First-principles data

LDA predicts that Co$_2$NiCuAl$_4$ (space group Pmm2, orthorhombic) (remark: doubtful: it includes the strain energy of another functional's geometry) has a formation energy of -0.58 eV/atom.
r²SCAN gives ZrS2 (space group Pmmn) a formation energy of -1.56 eV/atom. When ZrS2 (P-3m1) is measured, the formation enthalpy is -573 kJ/mol, or -1.98 eV/atom (powder, assessed value from the OECD NEA thermochemical review).
r²SCAN gives Mn$_2$HfWO$_8$ (space group Cmmm, orthorhombic) a formation energy of -2.59 eV/atom.
MACE-MPA-0 (machine-learned potential) gives wurtzite InN (space group P63mc) a formation energy of 0.03 eV/atom. Measurements on it find a formation enthalpy of -21 kJ/mol (wurtzite, 298 K).
r²SCAN gives TiVGe (space group I4/mmm) a formation energy of -0.64 eV/atom.
TPSS predicts that SnSi$_4$C$_5$ (space group Cm, monoclinic) (remark: doubtful: it includes the strain energy of another functional's geometry) has a formation energy of -0.10 eV/atom.
HSE06 gives AuPF$_6$ (space group F$\bar{4}$3m, cubic) (remark: doubtful: it includes the strain energy of another functional's geometry) a formation energy of -2.12 eV/atom.
PET-OMat-S (machine-learned potential) predicts that Co$_2$Rh$_5$Pt (space group I4/mmm, tetragonal) has a formation energy of 0.02 eV/atom.
r²SCAN+rVV10 gives LaZr2Pd2 (space group I4/mmm) (remark: doubtful: it includes the strain energy of another functional's geometry) a formation energy of -0.48 eV/atom.
OFR2 predicts that Sr2Cu2CdGe3 (space group Amm2) (remark: doubtful: it includes the strain energy of another functional's geometry) has a formation energy of -0.36 eV/atom.
SevenNet-0 (machine-learned potential) predicts that GeTiO$_3$ (space group I4/m, tetragonal) (remark: doubtful: it relaxed to a cell whose proportions differ from the given one's by over 8%) has a formation energy of -2.28 eV/atom.
r²SCAN gives NaAlS2 (space group P-3m1) a formation energy of -1.39 eV/atom.
MS2 gives CaBi$_2$S$_4$ (space group I422, tetragonal) a formation energy of -0.61 eV/atom.
SG4 gives Zr2MoGe2 (space group P4/mbm) a formation energy of -0.80 eV/atom.
PET-OMat-S (machine-learned potential) predicts that Ru$_2$CoPt$_4$Ag (space group P4/mmm, tetragonal) has a formation energy of 0.15 eV/atom.
PBEsol predicts that NiTiO3 (space group R-3) has a formation energy of -2.16 eV/atom. In experiments on NiTiO3 (trigonal), the formation enthalpy is -1202.1 kJ/mol (298 K).
HSE06 gives Pb$_3$S$_2$Te (space group P$\bar{3}$m1, trigonal) (P-3m1 order with 17% unlike pairs) a formation energy of -0.50 eV/atom.
PBEsol gives Sr$_2$AuHg$_3$ (space group Imm2, orthorhombic) a formation energy of -0.58 eV/atom.
SG4 predicts that Sr3Cd4Si2 (space group C2/m) (remark: doubtful: it includes the strain energy of another functional's geometry) has a formation energy of -0.32 eV/atom.
SevenNet-l3i5 (machine-learned potential) gives Cs2LiFeCl6 (space group Fm-3m) (remark: not the ground state) a formation energy of -1.50 eV/atom.
MS-B86bl predicts that sodium hexafluorozirconate (Na$_2$ZrF$_6$) (space group P$\bar{3}$1m, trigonal) has a formation energy of -3.26 eV/atom.
PBEsol gives CaPd$_2$GeSi (space group P4/nmm, tetragonal) a formation energy of -0.77 eV/atom.
RPA@r²SCAN predicts that BaPbPCl (space group R3m, rhombohedral) has a formation energy of -1.36 eV/atom.
PET-OMat-S (machine-learned potential) predicts that NbCo2Al5 (space group I4/mmm) has a formation energy of -0.48 eV/atom.